When BiSI (Pnma) is measured, the formation enthalpy is -120 kJ/mol (at 298 K, by electromotive force measurements). Within r2SCAN, bismuth sulfide iodide (space group #59) is found to have a formation enthalpy of -0.5 eV atom⁻¹.
TlHS (space group #11) was studied in HSE06, where its net spin moment equals 0.0 Bohr magnetons per atom.
ordered W0.5Mo0.5B (space group #38) was studied in PBE, where its volume per atom equals 10 Å³/atom.
Within DD-r2SCANH with spin-orbit coupling, LuAuO2 (space group R-3m) is found to have an energy by which the lowest direct gap exceeds the band gap with the DD-r2SCANH functional of 0.00 eV.
Within phonons alone in PBEsol, at 300 K, Re3Ru (space group #44) is found to have an electron MFP at room temperature of 6.2 nm.
LiMg4Sb3 (space group #166) was studied in r2SCAN+rVV10, where its volumetric mass density equals 3.86 g/cm³ and its energy of cohesion equals 2.71 eV atom⁻¹.
demicheleite-(Cl) (BiSCl) (space group Pnma) was studied in r2SCAN+rVV10, where its static εr equals 37.
Within r2SCAN, at 300 K with vibrations, FeCoGaSi (space group #216) is found to have an equilibrium volume at room temperature (r2SCAN + phonons) of 11.17 Å³/atom.
Within r2SCAN+rVV10, Tl2FeGaS4 (space group #5) is found to have an electron DOS mass of 5.07 m₀, a minimum directional electron effective mass of 4.14 m₀, an electron effective mass in the heaviest direction of 8.48 m₀, a splitting between the lowest and next conduction bands at the conduction band minimum of 0.11 eV, a hole DOS mass of 1.92 m₀ and a minimum eigenvalue of the hole effective-mass tensor of 0.93 m₀.
K2NiF4-type rubidium tetrafluorozincate was studied in HSE06, where its calculated bandgap equals 6.8 eV.
CaCuSi (space group P-6m2) was studied in linear response in r2SCAN, where its λep (r2SCAN) equals 0.35.
K2Zn3SnAs4 (space group #8) was studied in r2SCAN+rVV10, harmonic, where its single-axis r.m.s. atomic displacement √⟨u²⟩ of Sn at T = 298 K (r2SCAN with van der Waals correction) equals 0.106 angstrom.
BiScO4 (space group I41md) was studied in r2SCAN, where its volumetric mass density equals 6.79 g/cm³, its energy above the lowest-energy combination of other phases equals 40 meV per atom and its energy of cohesion equals 5.07 eV atom⁻¹.
Sr2Ca3Ge3 (space group #121) was studied in r2SCAN, where its calculated bandgap equals 0.0 eV.
Within HSE06, Li2P2S6 (space group #12) is found to have a calculated minimum vertical gap between the valence and conduction bands of 3.22 eV.
LaTeCl (space group #129) was studied in an independent-particle absorption spectrum (r2SCAN+D4, shifted to HSE06's gap), where its high-frequency dielectric constant ε∞ in the independent-particle approximation equals 7.40, its static birefringence Δn (IPA) equals 0.166, its independent-particle refractive index in the long-wavelength limit equals 2.72 and its calculated absorption onset offset E_onset − Eg equals 0.58 eV.
Cu2Ni4Si3S9 (space group #44) was studied in PBEsol, where its volumetric mass density equals 4.18 g/cm³ and its total DOS at the Fermi energy equals 0.54 per eV per atom.
Experiment gives Li3NbO4 (C2/m) a volume of 9.39 Å³/atom (20 K, diffraction). Within r2SCAN+rVV10, trilithium niobate (space group #11) is found to have a volume per atom of 9 Å³/atom.
AgPb2 (space group I4/mcm) was studied in r2SCAN, where its calculated bandgap equals 0.0 eV.
Within r2SCAN, ordered TaNiGe0.125Si0.875 (space group #6) is found to have a bulk modulus B of 235 GPa.
Within r2SCAN, chalcopyrite-type LiPN2 (temperature: 300, doping: 19) is found to have an electron conductivity effective mass at room temperature and a carrier concentration of 10¹⁹ cm⁻³ of 0.45 m₀, an electron Fermi-surface complexity factor (carrier density 10¹⁹ cm⁻³, T = 300 K) of 1.0, a doping-optimized n-type power factor at room temperature for a 10 fs scattering time of 2.8 μW/(cm K²), a best-axis power factor S²σ at optimal electron doping at room temperature for a relaxation time of 10 fs of 3.4 μW/(cm K²), a thermoelectric power factor (PF) anisotropy ratio, best/worst axis, with electron doping optimized for the best axis (T = 300 K) of 1.3 and a transport effective mass at a hole density of 10¹⁹ cm⁻³ and 300 K of 1.33 m₀.
Within r2SCAN+rVV10, Tl2Mo2O7 (space group #15) is found to have a net spin moment of 0.0 Bohr magnetons per atom.
Within r2SCAN+rVV10, XeIBr (space group #14) is found to have a net spin moment of 0.0 Bohr magnetons per atom.
Ba2TaSbO6 (space group #146) was studied in r2SCAN, where its static εr equals 26.
LiScPdSn (space group #216) was studied in r2SCAN+rVV10, where its electron effective mass equals 0.91 m₀.
Lu3As2Te (space group #194) was studied in r2SCAN, where its r2SCAN electron-phonon resistivity at room temperature in the lowest-resistivity direction equals 14.30 uOhm cm, its r2SCAN electrical resistivity anisotropy ratio (max/min) equals 23.64, its Ziman resistivity ρe-ph at T = 77 K (r²SCAN) equals 3.75 uOhm cm, its temperature coefficient of resistivity (TCR) due to electron-phonon scattering at room temperature, calculated with r2SCAN equals 0.353 % per K, its r2SCAN Drude scattering time τ at room temperature equals 22.4 fs and its unscreened plasma frequency ωp from the r²SCAN functional equals 3.23 eV.
Within PBEsol, from the optical spectrum, CsRbAu (space group #63) (wavelength: 555, thickness: 200) is found to have a plasma frequency of the Drude term of 2.34 eV.
LiMg2Pd3Sb3 (space group Imm2) was studied in r2SCAN, where its calculated bandgap equals 0.0 eV.
Within phonons alone in PBEsol, at 300 K, with spin-orbit coupling, BaMg2PbSn (space group #129) is found to have an electron-phonon resistivity at room temperature (SOC included) of 32.49 uOhm cm and an electron mean free path λ at room temperature (with SOC) of 11.1 nm.
Within r2SCAN, PbTa2V2O11 (space group #166) is found to have a volume per atom of 15 Å³/atom.
AlB2-type beryllium diboride was studied in isotropic Eliashberg theory in PBEsol, where its superconducting transition temperature from isotropic Eliashberg theory equals 25.6 K.
Within PBEsol, SrRu2Sn2 (space group #139) (wavelength: 633, thickness: 10) is found to have an average 400–700 nm optical absorption per particle volume for a small spherical nanoparticle in water of 17.6 μm² per μm³, an average 700–1350 nm optical absorption per particle volume for a small spherical nanoparticle in water of 6.7 μm² per μm³ and an imaginary part of the interband dielectric function averaged over 800–2500 nm of 27.9.